Computed values

Q: What does DFT (r2SCAN) give for zinc gallium nitride (Zn$_3$Ga$_4$N$_6$) [P6$_3$mc, #186]?
A: The bulk modulus is 175 GPa.

Q: What does hybrid DFT (HSE06) give for orthorhombic magnesium silicon nitride [Pna2$_1$, #33]?
A: The formation energy is -1.3 eV/atom.

Q: What does r2SCAN+rVV10 give for potassium silver vanadium oxide (KAg$_2$VO$_4$) [I$\bar{4}$2d, #122]?
A: The calculated band gap is 1.8 eV.

Task: estimate the DFT (r2SCAN) result for the (112) surface of MgZnTe2 [P-4m2].
Answer: ionization energy 5.8 eV

Q: What does r2SCAN+U give for lead titanium oxide (Pb$_2$TiO$_4$) [P4$_2$/mbc, #135]?
A: The net magnetic moment is 0.0 μB/atom.

Q: What does DFT (r2SCAN) give for cesium erbium oxide (CsErO$_2$) [P6$_3$/mmc, #194]?
A: The bulk modulus is 91 GPa.

In experiments on Cd0.25Zn0.75S (alloy, P63mc), the band gap is 3.2 eV (film, optical absorption).
Task: estimate the hybrid DFT (HSE06) result for ordered Cd$_{0.25}$Zn$_{0.75}$S [Pmn2$_1$, #31].
Answer: calculated least direct gap 3.06 eV and calculated band gap with spin-orbit coupling 3.04 eV

Experiment gives Ti3Al (P63/mmc) a formation enthalpy of -100 kJ/mol, or -0.26 eV/atom.
Task: estimate the DFT (r2SCAN) result for L12 trititanium aluminide [Pm$\bar{3}$m, #221].
Answer: formation energy -0.3 eV/atom

Q: What does r2SCAN+rVV10 give for Ni$_8$In$_3$GaTaTe$_8$ [P6$_3$/mmc, #194]?
A: The net magnetic moment is 0.0 μB/atom.

Q: What does the study of adsorption in HSE06 (starting from r2SCAN's structures) give for the (100) surface of GaN [P42/mnm] (slab: large)?
A: The adsorption energy of H by HSE06 is -0.13 eV.

Q: What does DFT (r2SCAN) give for Sc$_3$Zr$_4$Ir$_4$Cu$_3$Sn$_3$Sb$_4$ [C2, #5]?
A: The bulk modulus is 125 GPa.

Q: What does r2SCAN+rVV10 give for BiNb$_{18}$Sb$_{10}$HTe$_{31}$ [Cm, #8] (spin polarization neglected)?
A: The density is 8.10 g/cm³ and the cohesive energy is 4.27 eV/atom.

Q: What does DFT (r2SCAN) give for Zr4Ti5N10 [P-1]?
A: The net magnetic moment is 0.0 μB/atom.

Task: estimate the DFT (r2SCAN) result for silicon dioxide [P2$_1$2$_1$2$_1$, #19].
Answer: depth of the self-trapped hole's level 2.16 eV and hole self-trapping energy 0.72 eV

Measurements on Ca3SiO (Pnma) find a band gap of 0.87 eV (powder, diffuse reflectance).
Task: estimate the hybrid DFT (HSE06) result for Ca$_3$SiO [Pnma, #62].
Answer: calculated band gap 0.6 eV

Q: What does DFT (r2SCAN) give for CdSb$_2$O$_4$ [P4$_2$/mbc, #135]?
A: The density is 5.58 g/cm³, the energy above competing phases is 9 meV/atom and the cohesive energy is 3.88 eV/atom.

Task: estimate the DFT (PBEsol) result for cobalt gallium germanide (Co$_2$GaGe$_2$) [P$\bar{3}$m1, #164].
Answer: bulk modulus 155 GPa

Q: What does DFT (r2SCAN) give for scandium hafnium nitride (ScHf$_2$N) [P$\bar{3}$m1, #164]?
A: The density is 10.16 g/cm³, the energy above competing phases is 26 meV/atom, the cohesive energy is 6.46 eV/atom and the states at Fermi level is 0.44 per eV per atom.

Task: estimate the DFT (r2SCAN) result for ordered Cs$_{0.5}$K$_{1.5}$SnCl$_4$ [P1, #1].
Answer: volume 32 Å³/atom

Task: estimate the DFT (r2SCAN) result for strontium neodymium gallium oxide (SrNdGaO$_4$) [Pna2$_1$, #33] (remark: 4f moments left out).
Answer: net magnetic moment 0.0 μB/atom

Task: estimate the DFT (r2SCAN) result for the (211) facet of molybdenum iron boride [P4/mbm, #127].
Answer: surface energy 3.1 J/m2

Q: What does r2SCAN+U give for the (101) facet of scheelite-type lead(II) molybdate?
A: The ionization energy is 6.2 eV.

Task: estimate the DFT (PBEsol) result for LuPtSn [P-62m].
Answer: shear modulus 58 GPa and Young's modulus 152 GPa

Task: estimate the hybrid DFT (HSE06) result for Yb$_4$SiTe$_2$ [I$\bar{4}$2d, #122].
Answer: calculated band gap 1.2 eV